| compound | space group | case | experimental value | method | atomic volume [Å³/atom] |
|---|---|---|---|---|---|
| Sr2SnS4 | Ama2 | - | volume 26.61 Å³/atom (diffraction) | r2SCAN+rVV10 | 26.7 |
| SrNiAl4Si2 | P4/mmm, #123 | - | - | DFT-r2SCAN | 17.6 |
| Bi17W3O34 | P1, #1 | - | - | r2SCAN+U+rVV10 | 15.8 |
| Th3PbC2 | P63/mmc, #194 | - | - | DFT-r2SCAN | 23.7 |
| NbMo5 | Cmmm | - | - | DFT-r2SCAN | 16.0 |
| Li2FeSiO4 | Pmn21 | - | volume 10.44 Å³/atom (diffraction) | DFT-r2SCAN | 10.2 |
| RhSbAs | P21/c, #14 | - | - | r2SCAN+rVV10 | 19.5 |
| CuInSe2 | Pna21 | no spin | CuInSe2 (I-42d): volume 24.30 Å³/atom (293 K, diffraction) | DFT-r2SCAN | 24.6 |
| Ruddlesden–Popper Sr3V2O7 | I4/mmm, #139 | - | - | r2SCAN+U | 12.6 |
| NpNbO4 | C2/c, #15 | - | - | DFT-r2SCAN | 13.3 |
| W3CrB3 | Cmcm, #63 | - | - | DFT-r2SCAN | 10.5 |
| Ti3CuO | Cmcm, #63 | - | - | DFT-r2SCAN | 13.0 |
| Ba2Pb2CuFeO6 | Pnc2, #30 | - | - | r2SCAN+U | 16.9 |
| α-BaZr(PO4)2 | C2/m, #12 | - | - | r2SCAN+rVV10 | 14.7 |
| FeCo4Al5 | P4/mmm | - | - | DFT-r2SCAN | 11.5 |
| Nb2TcOs | Fm-3m, #225 | - | - | revTPSS | 15.8 |
| Sc2NbNi9 | P4/mmm, #123 | - | - | DFT-r2SCAN | 12.2 |
| Ba5Pb3 | I4/mcm, #140 | - | - | DFT-r2SCAN | 45.3 |
| La3GeI3 | I4132, #214 | - | volume 35.75 Å³/atom (diffraction) | r2SCAN+rVV10 | 36.1 |
| MgZn2Se3 | Cc, #9 | - | - | r2SCAN+rVV10 | 23.6 |
| Cr5Al8 | R3m, #160 | - | volume 14.25 Å³/atom (diffraction) | DFT-r2SCAN | 14.9 |
| BaPdS2 | Cmcm, #63 | - | - | DFT-HSE06 | 25.9 |
| Ti3Ru | Immm, #71 | - | - | DFT-r2SCAN | 15.7 |
| Ca3C3Br2 | Cmcm | - | - | DFT-r2SCAN | 19.9 |
| Mn2Sn3O8 | C2/m, #12 | - | - | DFT-r2SCAN | 12.9 |
| BiS | P-3m1 | - | - | r2SCAN+rVV10 | 27.6 |
| Ba8Sb4H2O | I4/mmm, #139 | - | - | DFT-r2SCAN | 34.4 |
| α-Sr2VO4 | - | - | volume 13.22 Å³/atom (diffraction) | r2SCAN+U | 13.3 |
| calcio-olivine (Ca2SiO4) | - | - | volume 13.81 Å³/atom (diffraction) | r2SCAN+rVV10 | 13.6 |
| PdAl2 | Fm-3m, #225 | - | - | DFT-r2SCAN | 17.1 |
| Sr3MnTiO7 | I4mm, #107 | - | - | DFT-r2SCAN | 12.5 |
| NaCl-type ScSb | - | - | volume 24.87 Å³/atom (diffraction) | DFT-r2SCAN | 25.4 |